Calculated properties

## Hf5Co2Te2 (space group Cmcm)
r2SCAN meta-GGA results
calculated bandgap: 0.0 eV

## Be1 Cd1 S2 (space group Pna2₁, No. 33)
DD-r2SCANH with spin-orbit coupling results
calculated bandgap: 4.2 eV

## As2 Ba1 Ge1 O8 (space group C2/m, No. 12)
HSE06 hybrid DFT results
calculated bandgap: 5.1 eV

## Ge1 Hg2 P4 Si1 (space group I4̄, No. 82)
HSE06 hybrid DFT results
calculated bandgap: 1.4 eV

## Ga2 O6 Sr3 (space group P2₁/c, No. 14)
HSEsol results
calculated bandgap: 4.6 eV

## O4 W1 Zn2 (space group C2/c, No. 15)
PBE0 results
calculated bandgap: 2.8 eV

## O7 Si2 Y2 (space group Fd3̄m, No. 227)
HSE06 hybrid DFT results
calculated bandgap: 6.7 eV

## Ge1 Li2 Mg1 O4 (space group Pmn2₁, No. 31)
HSE06 hybrid DFT results
calculated bandgap: 5.8 eV
lab value: band gap 5.47 eV (orthorhombic Pmn2_1, powder, 300 K, diffuse reflectance spectroscopy)

## Zr5ZnPb3 (space group P63/mcm)
r2SCAN meta-GGA results
calculated bandgap: 0.0 eV

## Bi1 Ir2 O6 (space group P3̄1m, No. 162)
HSE06 hybrid DFT results
calculated bandgap: 0.7 eV

## Ba1 Cs3 Cu4 O32 S8 (space group P1, No. 1)
r2SCAN+U results
calculated bandgap: 0.4 eV

## Mg3 O9 Sc4 (space group R3, No. 146)
r2SCAN meta-GGA results
calculated bandgap: 4.7 eV

## Co2 Ga1 (space group Pnma, No. 62)
r2SCAN meta-GGA results
calculated bandgap: 0.0 eV

## CdSnAsP (space group I212121)
HSE06+D3 results
calculated bandgap: 0.9 eV

## Ba3 Ca1 O12 Zr4 (space group I4mm, No. 107)
r2SCAN+rVV10 results
calculated bandgap: 3.8 eV

## CaZn15Ta8N24 (space group P1)
r2SCANh results
calculated bandgap: 3.5 eV

## La1 P7 (space group P2₁/c, No. 14)
HSE06 hybrid DFT results
calculated bandgap: 1.4 eV

## Ag1 Cs3 Eu4 Mo8 O32 (space group C2, No. 5)
HSE06 hybrid DFT results
calculated bandgap: 2.7 eV

## Au2GeSe2S (space group Cmc21)
HSE06 hybrid DFT results
calculated bandgap: 0.3 eV

## double perovskite LiLa₂MoO₆
HSE06 hybrid DFT results
calculated bandgap: 1.6 eV

## B2 O5 Sr2 (space group P2₁/c, No. 14)
an optimally tuned hybrid with spin-orbit coupling results
calculated bandgap: 7.9 eV

## delta-HfN
DFT (PBEsol) results
calculated bandgap: 0.0 eV
lab value: band gap 0 eV (a metal, no gap)

## Hg4CdTeSe4 (space group R3m)
r2SCAN+rVV10 results
calculated bandgap: 0.0 eV

## Hf27 N54 Ta1 Zr26 (space group P1̄, No. 2)
r2SCAN meta-GGA results
calculated bandgap: 0.0 eV